EuAu5 (P6/mmm) / DFT-PBEsol / computed band-gap energy: 0.0 eV; vs measured: band gap 0 eV (metallic, no gap)
WTeSe, sheet / DFT-HSE06 / computed band-gap energy: 1.9 eV
KGaF4 (I-4m2) / HSE06@PBE / computed band-gap energy: 7.5 eV
NbSiC2 (P3m1), +2.4% uniaxial strain along [0001] / DFT-PBE / computed band-gap energy: 0.0 eV
ordered In0.25Ga0.75P0.75Sb0.25 (Pmm2) / DFT-r2SCAN / computed band-gap energy: 0.2 eV
SrCuNiAs2 (I-4m2), ε_biax = +1.5% in the (110) plane / DFT-PBEsol / computed band-gap energy: 0.0 eV
NaBaHfBiO6 (F-43m) / AM05 / computed band-gap energy: 1.4 eV
TaNbN2 (P-6m2), +3.6% uniaxial strain along [1-100] / DFT-PBEsol / computed band-gap energy: 0.0 eV
Hf3N2O3 (Cmc2_1) / WC / computed band-gap energy: 3.2 eV
FePt (Imm2), strained +5.4% in shear between [100] and [010] / DFT-PBEsol / computed band-gap energy: 0.0 eV; vs measured: unstrained FePt (P4/mmm): band gap 0 eV (metallic, no gap)
Sn2V4C3Ge3 (P3m1), in the unit cell of Sn2Si4C3Ge3 / rev-vdW-DF2 / computed band-gap energy: 0.0 eV
ilmenite MgSnO3 / DFT-HSE06 / computed band-gap energy: 4.7 eV; vs measured: MgSnO3 (phase not stated): optical gap 3.38 eV (film, direct allowed, spray-deposited from 1:1 Mg:Sn solution, annealed at 500 C, Tauc plot)
Ba2SrSn3O9 (P4/mmm), +3% biaxial strain in the (001) plane / DFT-PBE / computed band-gap energy: 0.6 eV
Sr2BiTaO6 (Pmm2), on the lattice of Ba2BiTaO6 / DFT-HSE06 / computed band-gap energy: 2.8 eV
In8P7As (R3), -2.4% uniaxial strain along [0001] / PBE0@PBE (remark: doubtful: the step to a band edge, which was taken from another method's bands, may not hold here) / computed band-gap energy: 0.4 eV
Na2PdC2 (P-3m1), ε_biax = +1% in the (0001) plane / DFT-PBE / computed band-gap energy: 0.8 eV; vs measured: unstrained Na2PdC2 (P-3m1): smallest direct gap 2.09 eV (powder, diffuse reflectance)
MnSn2 (I4/mcm), -1.5% biaxial strain in the (100) plane / LAK / computed band-gap energy: 0.0 eV
Hf2ZrSnSe8, sheet, biaxial in-plane strain ε = +0.5% / DFT-PBEsol / computed band-gap energy: 0.0 eV
AuInSbCl (R3m), pressurized to 1.5 GPa / vdW-DF / computed band-gap energy: 0.0 eV
MgCd5S6 (P31m) / DFT-HSE06 / computed band-gap energy: 2.4 eV
cubic BaZrO3, -2.4% strain applied along the [110] axis / HSE06@PBE / computed band-gap energy: 4.9 eV; vs measured: unstrained BaZrO3 (Pm-3m): band gap 4.93 eV (powder, diffuse reflectance)
Al3PAsSb (Imm2), in the unit cell of Ga3PAsSb / PBEsol0 / computed band-gap energy: 2.3 eV
Ba2BiTaO6 (P4/mmm) / LAK / computed band-gap energy: 0.0 eV; vs measured: Ba2BiTaO6 (R-3): band gap 3.2 eV (film, 40 nm, optical absorption)
MoB (I41/amd), -3.6% biaxial strain in the (110) plane, other dimensions held / DFT (LDA) / computed band-gap energy: 0.0 eV; vs measured: unstrained MoB (α, I41/amd): band gap 0 eV (metallic, no gap)